Q: What does MACE-MPA-0 (machine-learned potential) give for ordered Hf$_2$Mo$_{0.5}$W$_{0.5}$Pb [P4/mmm, No. 123] (+3% (100) biaxial strain)?
A: The average volume per atom is 21.4 Å^3/atom.

Task: estimate the DFT-PBEsol result for HgPb$_2$Se$_3$SnTe [Pm, No. 6].
Answer: average volume per atom 27.8 Å^3/atom

Task: estimate the PBE0 result for ordered Ga$_{1.5}$Al$_{1.5}$P$_2$N [P3m1, No. 156] (-1.2% (11$\bar{2}$0) biaxial strain).
Answer: average volume per atom 16.6 Å^3/atom

Q: What does PET-OMat-S (machine-learned potential) give for AuPd$_2$PtZn [Cmcm, No. 63]?
A: The average volume per atom is 15.5 Å^3/atom.

Task: estimate the HSE06+D3 result for Bi$_3$SbSeTe$_5$ [Pm, No. 6] (+1% (001) biaxial strain).
Answer: average volume per atom 33.3 Å^3/atom

Q: What does DFT-HSE06 give for Au$_4$Ti [Pnma, No. 62]?
A: The average volume per atom is 16.9 Å^3/atom.

Q: What does rev-vdW-DF2 give for AlCl₃ [C2/c] (under 2 GPa)?
A: The average volume per atom is 22.3 Å^3/atom.
Experimentally, AlCl3 (C2/m) at ambient pressure has a volume of 22.09 Å³/atom (diffraction).

Task: estimate the rev-vdW-DF2 result for CO$_2$ [P4$_2$/mnm, No. 136] (at a pressure of 4 GPa).
Answer: average volume per atom 11.4 Å^3/atom
Experiment gives CO2 (Pa-3) at ambient pressure a volume of 14.82 Å³/atom (150 K, diffraction).

Task: estimate the PET-OMat-S+D3(BJ) (machine-learned potential) result for F$_5$I [Cmc2$_1$, No. 36].
Answer: average volume per atom 17.0 Å^3/atom
In experiments on F5I (C2/c), the volume is 15.91 Å³/atom (diffraction).

Task: estimate the PET-OMAD-S (machine-learned potential) result for Cd$_2$LaRh [Cmcm, No. 63] ([010] axis strained uniaxially by +2%) (remark: doubtful: it relaxed to a cell whose proportions differ from the given one's by over 8%).
Answer: average volume per atom 21.9 Å^3/atom

Task: estimate the DFT-r2SCAN result for InNbP2O8 [C2/m] (at 9 GPa).
Answer: average volume per atom 12.2 Å^3/atom

Task: estimate the PET-OMAD-S (machine-learned potential) result for Sc2Ni2Zn [Immm] (-1.5% biaxial strain in the (010) plane).
Answer: average volume per atom 15.1 Å^3/atom

Task: estimate the DFT-PBEsol result for C40 Si$_2$Ta.
Answer: average volume per atom 14.3 Å^3/atom
Experimentally, it has a volume of 14.47 Å³/atom (diffraction).

Q: What does HISS give for Ru6PtNi2 [P-3m1] (at 6 GPa)?
A: The average volume per atom is 12.6 Å^3/atom.

Q: What does rev-vdW-DF2 give for AlPGeS [P3m1]?
A: The average volume per atom is 22.0 Å^3/atom.

Task: estimate the PET-OMAD-S (machine-learned potential) result for NbPtGa [P-62m].
Answer: average volume per atom 15.6 Å^3/atom

Task: estimate the DFT-PBEsol result for AsN$_7$Pd$_4$ [R3, No. 146].
Answer: average volume per atom 11.4 Å^3/atom

Q: What does MACE-MPA-0 (machine-learned potential) give for GaOSc$_3$ [Pm$\bar{3}$m, No. 221]?
A: The average volume per atom is 16.7 Å^3/atom.

Task: estimate the DFT-r2SCAN result for Co$_4$CuSe$_8$ [F$\bar{4}$3m, No. 216] ([001] axis strained uniaxially by +1.2%).
Answer: average volume per atom 18.6 Å^3/atom

Q: What does GFN1-xTB (tight binding) give for Pt6Se [R-3m]?
A: The average volume per atom is 17.2 Å^3/atom.

Task: estimate the DFT-r2SCAN result for Hf2SnGeO8 [I-4m2].
Answer: average volume per atom 12.2 Å^3/atom

Task: estimate the MACE-MPA-0 (machine-learned potential) result for ordered ScTa$_{0.5}$Nb$_{0.5}$O$_4$ [Pnc2, No. 30] (-1.2% (001) biaxial strain).
Answer: average volume per atom 11.7 Å^3/atom

Q: What does DFT-PBEsol give for Ag2Al2S2TeSe [P1] (P1 order with 67% unlike pairs)?
A: The average volume per atom is 23.6 Å^3/atom.

Q: What does MACE-MPA-0 (machine-learned potential) give for ordered Cd$_{0.5}$Zn$_{0.5}$O [P3m1, No. 156] ([1$\bar{1}$00] axis strained uniaxially by +0.5%)?
A: The average volume per atom is 14.6 Å^3/atom.